Calculated properties

Ga₂SeTe₂ [Imm2, #44] (at 8 GPa) was studied in DFT-HSE06, where its calculated minimum direct band gap equals 1.484 eV. Experimentally, Ga2SeTe2 (defect zincblende, vacancies without long-range order, F-43m) at ambient pressure has a band gap of 1.27 eV (optical transmission and reflectance).
Pt₂IBr₃ [P1, #1] ((001) biaxial strain, ε = -1%) was studied in DFT-HSE06, where its calculated minimum direct band gap equals 2.494 eV.
Within DFT-HSE06, Mg3CdHg2S6 [C2/m] is found to have a calculated minimum direct band gap of 2.783 eV.
Within DFT-HSE06, the rubidium cesium niobium oxide Rb₂CsNbO₄ [I4̄2m, #121] is found to have a calculated minimum direct band gap of 4.952 eV.
Sb₂Se₅ (antimony pentaselenide) [Fdd2, #43] was studied in DFT-HSE06, where its calculated minimum direct band gap equals 2.073 eV.
GaB3As3Sb [P3m1] was studied in SCAN, where its calculated minimum direct band gap equals 0.497 eV.
Within HSEsol, Sc7GaN8 [I4/mmm] (on the lattice of Sc7InN8) is found to have a calculated minimum direct band gap of 1.120 eV.
antifluorite dicalcium silicide was studied in DFT-HSE06, where its calculated minimum direct band gap equals 1.101 eV. Experiment gives Ca2Si (Pnma) a band gap of 0.9 eV (298 K, from conductivity slope or optical absorption edge, not stated which).